DFT results

## Ta$_{2}$HfC$_{2}$Si in #107
PET-MAD-S 1.6 (machine-learned potential) results
remark: without LO-TO splitting
highest-frequency Γ mode without LO–TO splitting: 648 cm⁻¹

## Mg$_{4}$ZnCdO$_{6}$ in #12
DFT-PBEsol results
remark: without LO-TO splitting
highest-frequency Γ mode without LO–TO splitting: 603 cm⁻¹

## TiSe$_{2}$ in #227
DFT-PBEsol results
remark: without LO-TO splitting
highest-frequency Γ mode without LO–TO splitting: 304 cm⁻¹

## Mg$_{4}$AuTl in #97
DFT-HSE06 results
remark: without LO-TO splitting
highest-frequency Γ mode without LO–TO splitting: 250 cm⁻¹

## Au$_{3}$Ga$_{2}$B in #25
PET-OMat-S (machine-learned potential) results
remark: without LO-TO splitting
highest-frequency Γ mode without LO–TO splitting: 384 cm⁻¹

## K$_{2}$HgSe$_{2}$ in #139
PET-OMat-S (machine-learned potential) results
remark: without LO-TO splitting
highest-frequency Γ mode without LO–TO splitting: 248 cm⁻¹

## KYF4 in P4/mmm
PET-MAD-S 1.6 (machine-learned potential) results
remark: without LO-TO splitting
highest-frequency Γ mode without LO–TO splitting: 412 cm⁻¹

## AgAsF$_{4}$ in #123
SevenNet-l3i5 (machine-learned potential) results
remark: without LO-TO splitting
highest-frequency Γ mode without LO–TO splitting: 361 cm⁻¹

## NbPt$_{2}$Zn$_{3}$ in #123
DFT-PBEsol results
remark: without LO-TO splitting
highest-frequency Γ mode without LO–TO splitting: 235 cm⁻¹

## VRuCoSi$_{3}$ in #160, at 12 GPa
DFT-r2SCAN results
remark: without LO-TO splitting
highest-frequency Γ mode without LO–TO splitting: 419 cm⁻¹

## CsLi2P in R-3m
DFT-PBEsol results
remark: without LO-TO splitting
highest-frequency Γ mode without LO–TO splitting: 457 cm⁻¹

## WSi$_{3}$C$_{4}$ in #38, -4.5% biaxial strain in the (001) plane, other dimensions held
DFT-PBEsol results
remark: without LO-TO splitting
highest-frequency Γ mode without LO–TO splitting: 897 cm⁻¹

## La$_{4}$Sc in #166, at 0.5 GPa
PET-MAD-S 1.6 (machine-learned potential) results
remark: without LO-TO splitting
highest-frequency Γ mode without LO–TO splitting: 127 cm⁻¹

## SrPt$_{3}$Si$_{2}$ in #191, on the lattice of SrPt3Ga2
DFT-PBEsol results
remark: without LO-TO splitting
highest-frequency Γ mode without LO–TO splitting: 298 cm⁻¹

## ScAg2Si2 in I4/mmm
DFT-PBEsol results
remark: without LO-TO splitting
highest-frequency Γ mode without LO–TO splitting: 534 cm⁻¹

## Rb$_{2}$AlH$_{5}$ in #123
HSE12 results
remark: doubtful: the differences between the cells may be largely numerical noise or rounding; without LO-TO splitting
highest-frequency Γ mode without LO–TO splitting: 1501 cm⁻¹

## CsZnBiF$_{6}$ in #149, -1.5% biaxial strain in the (10-10) plane, other dimensions held
DFT-r2SCAN results
remark: without LO-TO splitting
highest-frequency Γ mode without LO–TO splitting: 442 cm⁻¹

## Hf$_{2}$TiSe$_{3}$S$_{3}$ in #1, at 1.5 GPa
r²SCAN+D3(BJ) results
remark: without LO-TO splitting
highest-frequency Γ mode without LO–TO splitting: 327 cm⁻¹

## MgCu$_{4}$Al in #216
DFT-HSE06 results
remark: without LO-TO splitting
highest-frequency Γ mode without LO–TO splitting: 328 cm⁻¹

## full-Heusler HfRu$_{2}$Sn
PET-OMAD-S (machine-learned potential) results
remark: without LO-TO splitting
highest-frequency Γ mode without LO–TO splitting: 223 cm⁻¹

## Rb$_{2}$KAu$_{3}$Bi$_{2}$ in #166
DFT-PBEsol results
remark: without LO-TO splitting
highest-frequency Γ mode without LO–TO splitting: 159 cm⁻¹

## Ba$_{2}$CoZnO$_{2}$Se$_{2}$ in #156
DFT-HSE06 results
remark: not the ground state; without LO-TO splitting
highest-frequency Γ mode without LO–TO splitting: 618 cm⁻¹

## merenskyite (PdTe$_{2}$), -0.75% uniaxial strain along [0001]
PET-OMat-S (machine-learned potential) results
remark: without LO-TO splitting
highest-frequency Γ mode without LO–TO splitting: 184 cm⁻¹

## 2H-SnS2 in P-3m1
CHGNet 0.3.0+D3(BJ) (machine-learned potential) results
remark: without LO-TO splitting
highest-frequency Γ mode without LO–TO splitting: 271 cm⁻¹
measured: highest zone-centre phonon = 339 cm⁻¹ (single crystal, room-temperature far-infrared reflectivity)

## CsTlPb$_{2}$Cl$_{6}$ in #146
PET-MAD-S 1.6 (machine-learned potential) results
remark: without LO-TO splitting
highest-frequency Γ mode without LO–TO splitting: 253 cm⁻¹

## Ag$_{4}$Zn$_{2}$Si$_{2}$Se$_{3}$S$_{5}$ in #1, +4.5% uniaxial strain along [100], other dimensions held
DFT-PBEsol results
remark: without LO-TO splitting
highest-frequency Γ mode without LO–TO splitting: 476 cm⁻¹

## ZrSn$_{3}$S$_{7}$Se in #160
DFT-PBEsol results
remark: without LO-TO splitting
highest-frequency Γ mode without LO–TO splitting: 322 cm⁻¹

## ordered Zr$_{0.5}$Ti$_{0.5}$Te$_{2}$ in #10, +2.4% biaxial strain in the (100) plane, other dimensions held
HSE06+D3(BJ) results
remark: without LO-TO splitting
highest-frequency Γ mode without LO–TO splitting: 270 cm⁻¹

## Sr$_{2}$MgS$_{3}$ in #164
PET-MAD-S 1.6 (machine-learned potential) results
remark: without LO-TO splitting
highest-frequency Γ mode without LO–TO splitting: 328 cm⁻¹

## Nb$_{10}$CoRh in #12, -3% biaxial strain in the (100) plane
DFT-PBEsol results
remark: without LO-TO splitting
highest-frequency Γ mode without LO–TO splitting: 262 cm⁻¹

## Ba$_{2}$LuPO$_{6}$ in #225
DFT-PBEsol results
remark: without LO-TO splitting
highest-frequency Γ mode without LO–TO splitting: 751 cm⁻¹

## La$_{3}$As$_{2}$Te in #71
DFT-r2SCAN results
remark: without LO-TO splitting
highest-frequency Γ mode without LO–TO splitting: 170 cm⁻¹